Compound	Symmetry	expt.	Functional	Volume [Å³/atom]
CsLiO₄Y₂	R3m	-	r2SCAN	15.9
IrPt₂Sr₆	P6̄2m	-	r2SCAN	30.2
half-Heusler FeSbTi	-	-	PBE	17.7
reedmergnerite (BNaO₈Si₃)	-	volume = 11.33 Å³/atom (diffraction)	PBEsol	11.5
FeTe₂	Pa3̄	FeTe2 (Pnnm): volume = 21.44 Å³/atom (diffraction)	r2SCAN+rVV10	23.6
AlCDyOs₂	Cmcm	-	r2SCAN	15.7
Ba₃NaO₆Sb	R3̄c	-	r2SCAN	16.6
LuOF	R-3m	-	r2SCAN+D4	13.7
Co3NiB4	Pm	-	r2SCAN	7.7
ullmannite-type NiSbSe	-	volume = 18.79 Å³/atom (diffraction)	r2SCAN+rVV10	18.7
AcCuGe	P6₃/mmc	-	r2SCAN	24.0
CsPdSi	C2/m	-	r2SCAN+rVV10	28.7